Relaxed structures from a DFT study of Si on S's site in HfS2 (P-3m1)

They can include metastable forms and reference structures, such as a clean host or a free molecule. Learned potentials proposed many of the starting structures, and made any amorphous part.

A periodic cell (Hf18S35Si, charge -2), relaxed in r2SCAN+rVV10 with forces of up to 0.11 eV/Å left:
54
Lattice="10.8913 0 0 5.4457 9.4321 0 0 0 11.7602" pbc="T T T"
Hf 7.283 0.007 0.014
Hf 10.89 6.264 0.022
Hf 9.061 9.43 0.015
Hf 10.891 0.071 0.081
Hf 9.143 3.106 0.103
Hf 12.628 3.098 0.101
S 3.679 2.078 1.432
S 7.221 2.088 1.442
S 5.455 5.242 1.408
S 12.721 5.282 1.439
S 7.293 8.344 1.44
S 14.503 8.348 1.439
S 10.899 8.381 1.436
S 9.066 5.286 1.45
Si 10.897 2.092 1.693
S 1.778 1.076 4.417
S 5.446 1.073 4.402
S 9.129 1.079 4.42
S 3.631 4.204 4.436
S 7.272 4.207 4.437
S 10.895 4.186 4.432
S 9.069 7.338 4.412
S 12.726 7.337 4.409
S 5.448 7.35 4.437
Hf 3.627 0.012 5.812
Hf 7.276 0.013 5.799
Hf 10.9 6.302 5.843
Hf 0.008 0.008 5.888
Hf 5.45 3.157 5.859
Hf 9.084 3.154 5.882
Hf 12.704 3.151 5.88
Hf 3.638 6.298 5.877
Hf 7.263 6.303 5.869
S 3.643 2.091 7.28
S 7.255 2.085 7.276
S 10.897 2.106 7.32
S 5.452 5.247 7.304
S 9.09 5.263 7.297
S 12.702 5.258 7.297
S 7.284 8.392 7.296
S 10.897 8.402 7.258
S 14.503 8.393 7.289
S 1.838 1.039 10.343
S 5.451 1.029 10.317
S 9.064 1.044 10.345
S 3.618 4.18 10.334
S 7.299 4.171 10.332
S 10.894 4.201 10.347
S 9.095 7.334 10.307
S 12.692 7.342 10.318
S 5.452 7.366 10.329
Hf 5.449 3.149 11.719
Hf 3.639 6.282 11.716
Hf 7.267 6.283 11.704

A periodic cell (Hf18S35Si, atomic moments summing to 1.1 μB), relaxed in r2SCAN+rVV10 with forces of up to 0.11 eV/Å left:
54
Lattice="10.8913 0 0 5.4457 9.4321 0 0 0 11.7602" pbc="T T T"
Hf 7.273 0 0.004
Hf 5.456 3.141 0.049
Hf 1.821 3.15 0.023
Hf 3.641 6.278 0.037
Hf 7.282 6.289 0.025
Hf 10.893 6.3 0.028
Hf 9.086 9.423 0.025
S 14.534 8.387 1.443
S 3.635 2.091 1.466
S 7.294 2.098 1.456
S 5.463 5.241 1.467
S 9.096 5.273 1.461
S 12.713 5.252 1.459
S 7.302 8.368 1.454
S 10.916 8.397 1.454
Si 10.873 2.041 1.725
S 1.785 1.071 4.405
S 5.44 1.066 4.398
S 9.096 1.072 4.4
S 3.624 4.2 4.422
S 7.258 4.199 4.422
S 10.886 4.179 4.409
S 5.441 7.347 4.424
S 9.065 7.341 4.399
S 12.709 7.338 4.4
Hf 3.63 0.008 5.819
Hf 7.254 0.008 5.815
Hf 5.44 3.156 5.85
Hf 7.257 6.295 5.847
Hf 10.887 6.3 5.824
Hf 10.886 0.004 5.869
Hf 9.068 3.158 5.869
Hf 12.704 3.156 5.87
Hf 14.52 6.293 5.852
S 3.628 2.089 7.277
S 7.254 2.089 7.275
S 10.887 2.105 7.297
S 5.442 5.247 7.288
S 9.08 5.256 7.28
S 12.691 5.258 7.28
S 7.267 8.397 7.276
S 10.888 8.395 7.254
S 14.501 8.398 7.276
S 7.255 4.2 10.349
S 10.91 4.199 10.349
S 5.465 7.298 10.336
S 9.094 7.344 10.331
S 12.731 7.337 10.347
S 1.827 1.056 10.354
S 5.46 1.063 10.35
S 9.114 1.066 10.362
S 3.639 4.18 10.361
Hf 5.472 9.373 11.733
Hf 9.069 3.186 11.753

A periodic cell (Hf18S35Si, charge +2), relaxed in r2SCAN+rVV10 with forces of up to 0.16 eV/Å left:
54
Lattice="10.8913 0 0 5.4457 9.4321 0 0 0 11.7602" pbc="T T T"
Hf 7.269 6.302 0.046
Hf 12.756 9.408 0.028
Hf 5.426 3.124 0.079
Hf 3.652 6.285 0.111
Hf 10.908 6.273 0.054
Hf 5.534 9.288 0.116
S 9.137 5.14 1.44
S 7.301 2.102 1.465
S 5.465 5.197 1.498
S 12.731 5.211 1.466
S 10.943 8.357 1.458
S 14.572 8.396 1.531
S 3.535 1.976 1.55
S 7.474 8.171 1.569
Si 1.338 1.498 2.002
S 1.661 1.171 4.197
S 5.375 1.12 4.367
S 9 1.122 4.365
S 3.561 4.239 4.394
S 7.192 4.244 4.409
S 10.813 4.241 4.386
S 5.376 7.382 4.382
S 9.012 7.37 4.382
S 12.643 7.38 4.372
Hf 3.639 0.012 5.802
Hf 10.739 0.018 5.828
Hf 7.197 0.055 5.776
Hf 5.381 3.207 5.849
Hf 7.188 6.338 5.837
Hf 10.824 6.329 5.791
Hf 14.457 6.338 5.798
Hf 8.995 3.204 5.855
Hf 12.629 3.277 5.859
S 3.517 2.111 7.21
S 10.853 2.119 7.229
S 10.815 8.447 7.234
S 7.19 8.507 7.189
S 7.188 2.124 7.263
S 5.365 5.303 7.273
S 9.014 5.303 7.269
S 12.636 5.309 7.269
S 14.438 8.441 7.254
S 3.704 4.205 10.345
S 7.167 4.154 10.318
S 9.113 7.276 10.319
S 1.807 1.031 10.438
S 5.469 1.03 10.373
S 10.885 4.128 10.367
S 5.494 7.314 10.393
S 12.763 7.324 10.374
S 9.241 1.046 10.506
Hf 12.771 3.26 11.649
Hf 8.894 3.234 11.665
Hf 9.13 9.337 11.721

A periodic cell (Hf18S35Si, charge +4), relaxed in r2SCAN+rVV10:
54
Lattice="10.8913 0 0 5.4457 9.4321 0 0 0 11.7602" pbc="T T T"
Hf 5.47 3.123 0.107
Hf 7.304 6.301 0.13
Hf 14.528 6.303 0.115
S 3.583 2.117 1.437
S 7.364 2.111 1.425
S 9.115 5.159 1.421
S 12.708 5.174 1.435
S 7.215 8.447 1.413
S 10.915 8.388 1.419
S 14.597 8.457 1.417
S 5.466 5.238 1.504
Si 10.88 2.115 3.106
S 1.685 1.131 4.316
S 9.191 1.127 4.316
S 10.886 4.066 4.325
S 9.063 7.34 4.343
S 12.701 7.336 4.35
S 5.432 1.06 4.352
S 3.587 4.176 4.421
S 7.288 4.176 4.418
S 5.436 7.379 4.412
Hf 5.435 3.167 5.814
Hf 3.635 6.285 5.807
Hf 7.239 6.288 5.796
Hf 10.879 6.336 5.773
Hf 9.105 9.411 5.771
Hf 12.651 9.411 5.77
Hf 1.855 3.177 5.991
Hf 9.013 3.177 5.987
Hf 5.435 9.38 5.977
S 10.88 8.391 7.201
S 3.64 2.041 7.26
S 7.237 2.038 7.257
S 10.883 2.099 7.312
S 5.438 5.249 7.253
S 9.107 5.289 7.258
S 12.656 5.293 7.26
S 7.308 8.406 7.256
S 14.452 8.409 7.252
S 5.461 1.087 10.335
S 9.136 1.075 10.332
S 3.734 4.242 10.3
S 7.186 4.248 10.291
S 5.466 7.217 10.286
S 9.07 7.324 10.348
S 12.754 7.317 10.343
S 1.788 1.087 10.356
S 10.916 4.13 10.36
Hf 2.008 3.247 11.593
Hf 8.924 3.241 11.567
Hf 5.462 9.231 11.55
Hf 3.665 0 11.738
Hf 7.268 -0.001 11.724
Hf 10.912 6.303 11.741

A periodic cell (Hf18S35Si, charge -1, atomic moments summing to 0.6 μB), relaxed in r2SCAN+rVV10:
54
Lattice="10.8913 0 0 5.4457 9.4321 0 0 0 11.7602" pbc="T T T"
Hf 0.021 0.013 0.002
Hf 7.282 0.005 0.014
Hf 9.123 3.146 0.042
Hf 10.892 6.28 0.013
Hf 9.067 9.431 0.013
Hf 12.614 3.091 0.057
S 3.63 2.091 1.445
S 7.257 2.103 1.442
S 5.452 5.24 1.425
S 12.709 5.245 1.439
S 9.082 5.281 1.448
S 7.29 8.36 1.439
S 10.906 8.391 1.437
S 14.535 8.362 1.429
Si 10.859 2.055 1.733
S 1.789 1.07 4.426
S 5.45 1.069 4.405
S 9.114 1.073 4.428
S 3.632 4.206 4.436
S 7.272 4.204 4.433
S 10.896 4.188 4.437
S 9.074 7.344 4.416
S 12.72 7.342 4.414
S 5.451 7.353 4.437
Hf 3.636 0.015 5.826
Hf 7.27 0.014 5.816
Hf 10.898 6.304 5.848
Hf 0.004 0.009 5.888
Hf 5.451 3.158 5.858
Hf 9.08 3.157 5.883
Hf 12.711 3.155 5.881
Hf 3.64 6.301 5.87
Hf 7.264 6.3 5.862
S 3.646 2.096 7.285
S 7.256 2.092 7.284
S 10.897 2.109 7.316
S 5.452 5.247 7.298
S 9.085 5.261 7.295
S 12.708 5.261 7.294
S 7.282 8.395 7.291
S 10.897 8.401 7.266
S 14.506 8.396 7.293
S 1.85 1.032 10.316
S 5.46 1.044 10.334
S 3.602 4.164 10.338
S 7.277 4.182 10.339
S 10.894 4.223 10.322
S 5.458 7.33 10.322
S 9.093 7.344 10.318
S 12.712 7.347 10.329
S 9.082 1.052 10.351
Hf 3.63 6.265 11.741
Hf 7.275 6.284 11.736
Hf 5.435 3.144 11.752

A periodic cell (Hf18S35Si, charge +3, atomic moments summing to 0.6 μB), relaxed in r2SCAN+rVV10 with forces of up to 0.11 eV/Å left:
54
Lattice="10.8913 0 0 5.4457 9.4321 0 0 0 11.7602" pbc="T T T"
Hf 12.761 9.431 0.031
Hf 5.441 3.159 0.096
Hf 7.265 6.316 0.089
Hf 10.929 6.271 0.067
Hf 14.524 6.296 0.127
S 10.923 8.391 1.428
S 7.327 2.12 1.472
S 5.47 5.249 1.522
S 9.089 5.206 1.458
S 12.722 5.178 1.492
S 14.619 8.456 1.467
S 3.643 1.963 1.562
S 7.361 8.481 1.553
Si 1.517 1.23 2.078
S 1.694 1.105 4.255
S 5.363 1.089 4.39
S 9.005 1.083 4.385
S 3.554 4.207 4.402
S 7.183 4.219 4.418
S 10.812 4.212 4.388
S 5.37 7.369 4.394
S 8.995 7.362 4.389
S 12.638 7.362 4.376
Hf 7.186 0.036 5.786
Hf 10.811 6.309 5.787
Hf 14.452 6.31 5.796
Hf 5.377 3.179 5.865
Hf 8.989 3.175 5.858
Hf 12.624 3.27 5.881
Hf 7.179 6.309 5.851
Hf 9.092 9.41 5.854
Hf 16.161 9.41 5.877
S 3.509 2.094 7.228
S 10.852 2.099 7.237
S 7.186 8.471 7.216
S 7.186 2.104 7.277
S 5.356 5.276 7.282
S 9.01 5.277 7.272
S 12.627 5.295 7.276
S 10.83 8.405 7.262
S 14.418 8.402 7.276
S 5.513 1.111 10.333
S 7.161 4.258 10.338
S 5.468 7.275 10.339
S 9.088 7.277 10.336
S 1.844 1.062 10.364
S 9.16 1.112 10.395
S 10.905 4.108 10.427
S 3.676 4.197 10.374
S 12.749 7.324 10.388
Hf 5.455 9.315 11.623
Hf 9.212 9.375 11.601
Hf 1.907 3.198 11.698
Hf 8.87 3.277 11.674

A periodic cell (Hf18S35Si, charge +4), relaxed in r2SCAN+rVV10 with forces of up to 0.20 eV/Å left:
54
Lattice="10.8913 0 0 5.4457 9.4321 0 0 0 11.7602" pbc="T T T"
Hf 5.436 3.119 0.11
Hf 7.264 6.288 0.064
Hf 14.496 6.289 0.063
Hf 5.43 9.279 0.139
S 3.547 2.128 1.425
S 7.328 2.128 1.418
S 9.084 5.139 1.384
S 12.66 5.15 1.403
S 10.877 8.365 1.43
S 5.432 5.242 1.477
S 7.354 8.3 1.524
S 14.387 8.307 1.532
Si 10.858 0.198 3.078
S 3.594 4.335 4.347
S 7.269 4.34 4.345
S 10.877 4.284 4.324
S 9.048 7.49 4.325
S 12.702 7.489 4.329
S 5.428 7.7 4.324
S 1.68 1.111 4.39
S 9.177 1.112 4.392
S 5.43 1.154 4.356
Hf 10.876 6.417 5.695
Hf 3.661 0.104 5.821
Hf 7.182 0.096 5.834
Hf 5.435 3.281 5.752
Hf 9.066 3.328 5.804
Hf 12.688 3.323 5.806
Hf 7.312 6.413 5.782
Hf 14.438 6.403 5.788
Hf 10.871 0.137 6.234
S 5.428 5.434 7.14
S 3.598 2.217 7.183
S 7.266 2.213 7.183
S 9.075 5.394 7.204
S 12.671 5.394 7.207
S 10.871 8.467 7.231
S 10.879 2.325 7.324
S 7.321 8.472 7.326
S 14.431 8.467 7.325
S 7.139 4.229 10.248
S 5.428 1.071 10.338
S 10.878 4.133 10.334
S 3.711 4.23 10.256
S 9.036 7.344 10.326
S 12.719 7.342 10.325
S 5.428 7.345 10.413
S 1.669 1.034 10.492
S 9.184 1.022 10.483
Hf 8.87 3.261 11.536
Hf 1.99 3.265 11.562
Hf 10.876 6.293 11.719
Hf 9.09 9.427 11.749
Hf 12.655 9.423 11.743

A periodic cell (Hf18S35Si, charge +2), relaxed in r2SCAN+rVV10 with forces of up to 0.22 eV/Å left:
54
Lattice="10.8913 0 0 5.4457 9.4321 0 0 0 11.7602" pbc="T T T"
Hf 3.59 0.031 0.02
Hf 10.835 6.302 0.029
Hf 5.467 3.207 0.069
Hf 8.941 3.19 0.077
Hf 7.246 6.321 0.125
Hf 14.521 6.377 0.078
S 3.529 2.147 1.443
S 12.689 5.258 1.449
S 10.839 8.409 1.422
S 7.045 2.006 1.523
S 9.06 5.238 1.518
S 5.401 5.294 1.519
S 7.2 8.457 1.461
S 14.396 8.556 1.528
Si 9.654 1.252 1.999
S 9.265 1.133 4.194
S 1.91 1.107 4.38
S 5.53 1.102 4.371
S 3.722 4.239 4.4
S 7.347 4.239 4.381
S 11.002 4.228 4.369
S 5.538 7.381 4.381
S 9.16 7.383 4.372
S 12.808 7.375 4.356
Hf 0.171 0.009 5.845
Hf 3.72 0.053 5.791
Hf 5.533 3.194 5.831
Hf 9.178 3.271 5.831
Hf 3.725 6.329 5.833
Hf 7.346 6.329 5.793
Hf 10.991 6.329 5.771
Hf 12.719 9.427 5.8
Hf 1.926 3.196 5.853
S 7.405 2.102 7.187
S 10.949 2.124 7.224
S 9.181 5.299 7.246
S 10.995 8.432 7.236
S 14.606 8.487 7.196
S 3.727 2.129 7.266
S 5.542 5.289 7.264
S 12.784 5.3 7.259
S 7.372 8.425 7.263
S 5.353 1.131 10.293
S 3.648 4.316 10.305
S 12.678 7.337 10.335
S 1.745 1.145 10.361
S 9.053 1.108 10.405
S 7.231 4.224 10.395
S 5.424 7.312 10.352
S 9.027 7.347 10.354
S 10.82 4.112 10.471
Hf 7.107 0.022 11.624
Hf 5.488 9.376 11.64
Hf 1.997 3.311 11.664

A periodic cell (Hf18S35Si, charge +1, atomic moments summing to 0.5 μB), relaxed in r2SCAN+rVV10 with forces of up to 0.14 eV/Å left:
54
Lattice="10.8913 0 0 5.4457 9.4321 0 0 0 11.7602" pbc="T T T"
Hf 10.755 6.217 0.036
Hf 8.942 9.348 0.034
Hf 5.393 3.079 0.06
Hf 8.896 3.093 0.077
Hf 7.145 6.222 0.085
Hf 14.438 6.272 0.06
Hf 16.202 9.295 0.071
S 10.771 8.316 1.448
S 3.489 2.041 1.459
S 7.066 1.962 1.496
S 12.589 5.146 1.458
S 5.327 5.172 1.492
S 8.969 5.209 1.492
S 7.178 8.306 1.496
S 14.308 8.278 1.495
Si 10.21 1.694 2.054
S 9.359 1.21 4.12
S 1.952 1.139 4.386
S 5.54 1.117 4.376
S 3.735 4.246 4.418
S 7.36 4.257 4.391
S 11.039 4.256 4.385
S 5.554 7.383 4.39
S 9.181 7.395 4.391
S 12.817 7.382 4.374
Hf 0.172 0.046 5.806
Hf 7.274 0.008 5.793
Hf 3.722 0.067 5.803
Hf 5.557 3.21 5.837
Hf 9.204 3.265 5.813
Hf 3.744 6.345 5.835
Hf 7.368 6.347 5.809
Hf 10.999 6.329 5.792
Hf 1.943 3.216 5.881
S 7.431 2.116 7.179
S 10.966 2.134 7.232
S 11.021 8.454 7.24
S 14.627 8.516 7.174
S 3.75 2.141 7.279
S 5.561 5.304 7.274
S 9.197 5.304 7.253
S 12.807 5.317 7.277
S 7.377 8.451 7.256
S 5.307 0.993 10.341
S 3.545 4.14 10.31
S 12.591 7.244 10.338
S 8.945 7.26 10.345
S 8.999 1.003 10.416
S 7.131 4.129 10.382
S 5.325 7.25 10.377
S 1.619 1.01 10.454
S 10.759 4.042 10.457
Hf 1.886 3.185 11.709
Hf 12.549 9.338 11.727

A periodic cell (Hf18S35Si, charge +1, atomic moments summing to 0.5 μB), relaxed in r2SCAN+rVV10 with forces of up to 0.13 eV/Å left:
54
Lattice="10.8913 0 0 5.4457 9.4321 0 0 0 11.7602" pbc="T T T"
Hf 12.695 3.147 0.035
Hf 5.323 3.055 0.084
Hf 8.844 3.079 0.101
Hf 7.095 6.197 0.089
Hf 10.701 6.204 0.065
Hf 14.38 6.239 0.077
Hf 8.896 9.327 0.059
Hf 16.157 9.266 0.078
S 3.454 2.013 1.505
S 7.029 1.95 1.507
S 5.276 5.155 1.508
S 8.911 5.199 1.513
S 12.54 5.154 1.496
S 7.13 8.283 1.509
S 10.725 8.302 1.475
S 14.278 8.267 1.504
Si 10.253 1.711 2.045
S 9.424 1.216 4.132
S 2.014 1.139 4.424
S 5.596 1.109 4.411
S 7.412 4.252 4.423
S 11.098 4.259 4.417
S 5.607 7.376 4.417
S 9.239 7.391 4.431
S 12.866 7.379 4.408
S 3.787 4.245 4.452
Hf 0.222 0.044 5.824
Hf 7.325 0.001 5.828
Hf 3.777 0.065 5.844
Hf 9.264 3.26 5.835
Hf 7.422 6.344 5.842
Hf 11.055 6.322 5.833
Hf 1.996 3.218 5.921
Hf 5.609 3.205 5.87
Hf 3.797 6.345 5.866
S 7.491 2.115 7.205
S 14.686 8.516 7.203
S 3.802 2.142 7.317
S 11.02 2.128 7.262
S 5.612 5.301 7.304
S 9.25 5.298 7.287
S 12.867 5.318 7.318
S 11.077 8.45 7.278
S 7.425 8.451 7.286
S 5.261 0.975 10.366
S 8.947 0.987 10.436
S 3.468 4.106 10.363
S 7.071 4.103 10.401
S 5.273 7.223 10.385
S 8.899 7.248 10.363
S 12.535 7.221 10.361
S 1.578 0.998 10.482
S 10.717 4.024 10.491
Hf 12.508 9.32 11.75

A periodic cell (Hf18S35Si, atomic moments summing to 1.1 μB), relaxed in r2SCAN+rVV10 with forces of up to 0.11 eV/Å left:
54
Lattice="10.8913 0 0 5.4457 9.4321 0 0 0 11.7602" pbc="T T T"
Hf 5.39 3.095 0.031
Hf 12.648 3.103 0.036
Hf 7.213 6.241 0.011
Hf 14.466 6.238 0.025
Hf 10.833 6.251 0.026
Hf 9.024 9.374 0.026
S 7.219 2.048 1.444
S 7.239 8.317 1.448
S 14.47 8.339 1.441
S 3.58 2.046 1.465
S 5.394 5.196 1.456
S 9.024 5.234 1.452
S 12.655 5.206 1.464
S 10.855 8.348 1.452
Si 10.763 1.988 1.703
S 1.911 1.087 4.447
S 5.541 1.08 4.431
S 9.209 1.099 4.418
S 3.726 4.218 4.448
S 7.366 4.224 4.444
S 10.993 4.215 4.443
S 5.552 7.367 4.447
S 9.178 7.364 4.433
S 12.804 7.361 4.432
Hf 7.358 0.03 5.841
Hf 0.108 0.027 5.895
Hf 3.729 0.023 5.869
Hf 1.916 3.181 5.899
Hf 5.55 3.18 5.877
Hf 9.179 3.187 5.895
Hf 3.734 6.317 5.877
Hf 7.37 6.321 5.874
Hf 10.987 6.318 5.87
S 3.734 2.118 7.311
S 7.366 2.115 7.303
S 10.988 2.124 7.326
S 5.552 5.273 7.312
S 9.178 5.274 7.322
S 12.803 5.28 7.317
S 7.366 8.411 7.32
S 11.005 8.419 7.295
S 14.614 8.421 7.302
S 5.397 1.007 10.34
S 10.848 4.15 10.348
S 7.183 4.159 10.33
S 5.395 7.248 10.322
S 9.037 7.298 10.327
S 12.66 7.288 10.333
S 1.766 1.014 10.353
S 9.051 1.018 10.352
S 3.567 4.134 10.355
Hf 9.001 3.141 11.742
Hf 5.412 9.33 11.729
Hf 12.66 9.382 11.756

A periodic cell (Hf18S35Si, charge +3, atomic moments summing to 0.6 μB), relaxed in r2SCAN+rVV10 with forces of up to 0.11 eV/Å left:
54
Lattice="10.8913 0 0 5.4457 9.4321 0 0 0 11.7602" pbc="T T T"
Hf 9.033 9.424 0.04
Hf 5.453 3.168 0.092
Hf 3.644 6.304 0.091
Hf 7.255 6.297 0.141
Hf 10.856 6.272 0.051
S 10.873 8.386 1.427
S 7.256 1.965 1.549
S 3.576 2.118 1.462
S 5.421 5.238 1.539
S 9.068 5.154 1.476
S 12.693 5.201 1.461
S 7.168 8.441 1.471
S 14.403 8.467 1.547
Si 9.363 1.222 2.068
S 9.209 1.119 4.247
S 1.896 1.104 4.391
S 5.537 1.097 4.388
S 3.716 4.233 4.421
S 7.352 4.23 4.399
S 10.985 4.218 4.388
S 5.535 7.381 4.398
S 9.159 7.376 4.38
S 12.799 7.376 4.384
Hf 3.717 0.051 5.792
Hf 7.343 6.324 5.801
Hf 10.987 6.321 5.786
Hf 1.913 3.194 5.869
Hf 5.529 3.194 5.856
Hf 9.172 3.287 5.876
Hf 3.72 6.326 5.853
Hf 5.627 9.431 5.873
Hf 12.698 9.418 5.852
S 7.397 2.104 7.216
S 10.941 2.115 7.242
S 14.607 8.486 7.214
S 3.72 2.122 7.277
S 5.54 5.289 7.28
S 9.173 5.308 7.276
S 12.782 5.294 7.277
S 7.374 8.419 7.276
S 10.968 8.416 7.264
S 5.374 1.102 10.33
S 3.704 4.245 10.327
S 12.702 7.264 10.329
S 9.049 1.047 10.356
S 1.734 1.104 10.399
S 10.887 4.111 10.405
S 7.203 4.204 10.364
S 5.421 7.289 10.357
S 9.032 7.32 10.387
Hf 5.439 9.334 11.649
Hf 12.574 9.366 11.587
Hf 8.983 3.204 11.664
Hf 2.007 3.267 11.676

A periodic cell (Hf36S71Si, charge +3, atomic moments summing to 0.6 μB), relaxed in r2SCAN+rVV10 with forces of up to 0.12 eV/Å left:
108
Lattice="10.8913 -6.2881 -5.8801 0 12.5762 -5.8801 10.8913 6.2881 5.8801" pbc="T T T"
Si 9.27 7.462 -9.608
S 9.062 7.334 -7.415
S 12.662 0.997 -7.27
S 7.208 4.151 -7.301
S 10.849 4.157 -7.298
S 14.483 4.158 -7.303
S 5.379 7.322 -7.3
S 12.66 7.311 -7.317
S 16.308 7.312 -7.293
S 18.128 10.425 -7.295
S 3.554 10.474 -7.251
S 7.208 10.474 -7.298
S 10.839 10.468 -7.313
S 14.476 10.462 -7.29
S 10.854 -2.196 -7.204
S 9.026 0.994 -7.249
Hf 9.039 3.12 -5.855
Hf 12.671 3.101 -5.884
Hf 16.312 3.128 -5.869
Hf 7.12 6.212 -5.86
Hf 14.491 6.262 -5.897
Hf 5.406 9.422 -5.852
Hf 12.651 9.408 -5.869
Hf 7.206 12.576 -5.878
Hf 7.197 0.027 -5.78
Hf 10.854 -0.016 -5.81
Hf 14.531 0.054 -5.803
Hf 10.935 6.217 -5.83
Hf 18.082 6.221 -5.817
Hf 1.807 9.371 -5.785
Hf 16.251 9.383 -5.842
Hf 9.033 9.518 -5.828
Hf 14.438 12.535 -5.835
Hf 3.598 12.559 -5.81
S 9.024 5.261 -4.483
S 7.25 8.332 -4.486
S 10.812 8.34 -4.472
S 9.034 -1.155 -4.407
S 12.69 -1.121 -4.431
S 7.212 2.089 -4.396
S 10.85 2.071 -4.411
S 14.48 2.097 -4.399
S 5.392 5.21 -4.424
S 12.68 5.204 -4.423
S 16.271 5.213 -4.411
S 14.459 8.348 -4.426
S 3.599 8.352 -4.397
S 18.108 8.362 -4.409
S 1.699 11.549 -4.405
S 5.4 11.508 -4.408
S 9.029 11.526 -4.415
S 12.643 11.492 -4.423
S 16.305 11.504 -4.438
S 19.878 11.605 -4.32
S 3.688 4.229 -1.472
S 5.376 1.043 -1.388
S 9.025 1.039 -1.42
S 12.669 1.045 -1.407
S 19.935 1.036 -1.362
S 16.271 1.069 -1.4
S 7.22 4.179 -1.407
S 10.859 4.177 -1.41
S 14.455 4.186 -1.397
S 18.049 4.173 -1.414
S 5.409 7.314 -1.408
S 9.043 7.321 -1.411
S 12.675 7.307 -1.396
S 16.297 7.283 -1.382
S 7.225 10.466 -1.411
S 10.845 10.472 -1.398
S 14.465 10.454 -1.416
S 9.031 13.57 -1.408
S 12.636 13.622 -1.382
S 10.819 16.705 -1.412
S 1.708 1.074 -1.327
Hf 18.01 -0.086 -0.108
Hf 19.796 3.21 -0.099
Hf 2.018 3.262 -0.121
Hf 10.863 18.695 -0.098
Hf 10.855 -0.001 -0.007
Hf 9.059 3.132 0.014
Hf 16.152 3.177 0.016
Hf 7.245 6.277 0.033
Hf 10.842 6.268 0.035
Hf 9.036 9.398 0.036
Hf 12.649 9.398 0.025
Hf 16.272 9.391 -0.001
Hf 14.453 12.546 0.001
Hf 9.006 15.534 -0.007
Hf 5.501 3.129 0.076
Hf 12.624 3.122 0.069
Hf 14.447 6.292 0.086
Hf 10.86 12.507 0.086
S 3.554 2.122 1.454
S 7.238 2.06 1.485
S 10.832 2.055 1.477
S 14.474 2.067 1.483
S 5.427 5.23 1.481
S 9.04 5.213 1.468
S 12.65 5.217 1.494
S 16.286 5.188 1.495
S 7.217 8.368 1.466
S 10.849 8.361 1.47
S 14.479 8.377 1.483
S 9.023 11.493 1.489
S 12.678 11.498 1.483
S 10.813 14.656 1.484
S 18.168 1.988 1.564

A periodic cell (Hf36S71Si, charge -2), relaxed in r2SCAN+rVV10:
108
Lattice="10.8913 -6.2881 -5.8801 0 12.5762 -5.8801 10.8913 6.2881 5.8801" pbc="T T T"
S 10.889 -2.07 -7.3
S 9.083 1.05 -7.31
S 12.698 1.05 -7.312
S 7.26 4.19 -7.313
S 10.89 4.199 -7.307
S 14.519 4.189 -7.313
S 5.446 7.335 -7.313
S 9.087 7.34 -7.311
S 12.694 7.34 -7.311
S 16.335 7.336 -7.313
S 3.638 10.481 -7.313
S 7.269 10.473 -7.306
S 10.89 10.464 -7.309
S 14.511 10.472 -7.307
S 18.142 10.481 -7.313
Hf 10.891 -0.045 -5.856
Hf 9.077 3.127 -5.874
Hf 12.702 3.125 -5.874
Hf 7.261 6.286 -5.888
Hf 10.89 6.282 -5.865
Hf 14.52 6.285 -5.888
Hf 5.433 9.439 -5.875
Hf 9.074 9.429 -5.865
Hf 12.707 9.429 -5.865
Hf 16.347 9.44 -5.875
Hf 3.596 12.592 -5.858
Hf 7.244 12.579 -5.874
Hf 14.536 12.577 -5.874
Hf 18.186 12.592 -5.857
Hf 10.889 -6.188 -5.793
Hf 9.163 -3.197 -5.792
Hf 12.615 -3.198 -5.793
S 7.257 2.095 -4.455
S 14.523 2.096 -4.455
S 5.448 5.238 -4.458
S 16.333 5.238 -4.458
S 3.631 8.376 -4.455
S 18.148 8.377 -4.455
S 9.062 -1.009 -4.419
S 12.721 -1.009 -4.419
S 10.889 2.107 -4.441
S 9.071 5.241 -4.445
S 12.71 5.24 -4.446
S 7.26 8.377 -4.445
S 10.89 8.38 -4.431
S 14.521 8.377 -4.446
S 1.844 11.492 -4.421
S 5.456 11.518 -4.439
S 9.079 11.527 -4.446
S 12.7 11.527 -4.445
S 16.326 11.519 -4.439
S 19.937 11.491 -4.419
Si 10.889 -4.195 -4.192
S 1.839 1.03 -1.419
S 5.445 1.036 -1.433
S 9.073 1.043 -1.432
S 12.707 1.043 -1.431
S 16.335 1.035 -1.431
S 19.941 1.032 -1.42
S 3.618 4.179 -1.431
S 7.264 4.191 -1.44
S 10.889 4.194 -1.427
S 14.517 4.192 -1.438
S 18.162 4.179 -1.432
S 5.447 7.336 -1.438
S 9.078 7.335 -1.433
S 12.702 7.336 -1.433
S 16.333 7.335 -1.437
S 7.265 10.473 -1.428
S 10.89 10.472 -1.433
S 14.515 10.473 -1.429
S 9.074 13.616 -1.437
S 12.706 13.615 -1.437
S 10.89 16.783 -1.431
Hf 10.89 -0.002 -0.006
Hf 5.395 3.14 -0.017
Hf 9.056 3.143 -0.001
Hf 12.723 3.144 -0.001
Hf 16.387 3.14 -0.016
Hf 3.603 6.24 -0.018
Hf 18.177 6.238 -0.018
Hf 7.247 6.277 -0.012
Hf 10.89 6.285 0.003
Hf 14.532 6.278 -0.011
Hf 5.438 9.414 -0.001
Hf 9.075 9.429 0.004
Hf 12.706 9.43 0.004
Hf 16.342 9.414 -0.001
Hf 7.268 12.585 -0.002
Hf 10.89 12.585 -0.01
Hf 14.512 12.585 -0.002
Hf 9.099 15.762 -0.017
Hf 12.68 15.762 -0.018
S 7.264 2.092 1.428
S 10.89 2.092 1.422
S 14.516 2.091 1.427
S 5.444 5.237 1.426
S 9.072 5.242 1.431
S 12.708 5.242 1.432
S 16.335 5.237 1.427
S 7.262 8.377 1.431
S 10.89 8.381 1.44
S 14.519 8.378 1.431
S 9.078 11.526 1.432
S 12.702 11.526 1.431
S 10.89 14.668 1.425
S 3.673 2.085 1.46
S 18.108 2.083 1.461
